First-principles data

When tetragonal HfF4 (I41/amd, tetragonal) is calculated with r2SCAN meta-GGA, the mean Bader basin volume V_Bader of Hf is 9.2 Å3 and the mean Bader basin volume V_Bader of F is 12.6 Å3. We ran r²SCAN+rVV10 on C10H13O11Pr (P-1) and found that its mean Bader basin volume V_Bader of Pr is 16.4 Å3, its mean Bader basin volume V_Bader of H is 3.4 Å3, its mean Bader basin volume V_Bader of C is 8.5 Å3 and its mean Bader basin volume V_Bader of O is 15.9 Å3. We ran r²SCAN+rVV10 on triclinic C19H25NO8 (P1, triclinic) and found that its distance between the nearest hydrogen and nitrogen atoms is 1.02 angstrom, its distance between the nearest carbon and hydrogen atoms is 1.08 angstrom, its distance between the nearest carbon and oxygen atoms is 1.21 angstrom and its shortest C–C distance is 1.39 angstrom. When tetragonal Ag2CuAl (P4mm, tetragonal) is calculated with r2SCAN meta-GGA, the real permittivity ε′ at 633 nm is -14 and the imaginary part of the dielectric function at 633 nm is 13. When Cr3Sn2Se6 (C2/m) is calculated with r2SCAN meta-GGA, the unsigned on-site spin magnetic moment (Cr, w/ SOC) is 3.24 Bohr magnetons and the total spin moment M_spin with spin–orbit coupling (SOC) is 10.05 μB per formula unit. We ran r²SCAN+rVV10 on monoclinic C4H10CdCl4F6N2 (C2/c, monoclinic) and found that its effective mass of holes in the c direction is 2.1 m_0 and its m_h* along b is 2.2 m_0. We ran r2SCAN meta-GGA on tetragonal SrTiO3 (I4/mcm) and found that its B_0 is 187 GPa. As measured, SrTiO3 (cubic perovskite, Pm-3m) has a bulk modulus of 177 GPa (resonant ultrasound spectroscopy). When tetragonal FeCo2Ni9 (P4/mmm, tetragonal) is calculated with r2SCAN meta-GGA, the distance between the nearest cobalt and nickel atoms is 2.46 angstrom, the distance between the nearest iron and nickel atoms is 2.46 angstrom and the shortest Ni–Ni distance is 2.46 angstrom.